First-principles data

DFT (PBE) predicts that rhombohedral Al₄C₃ [R3̄m] has a computed electronic band gap of 1.3 eV. In experiments on it, the band gap is 2.3 eV (single crystal, optical absorption).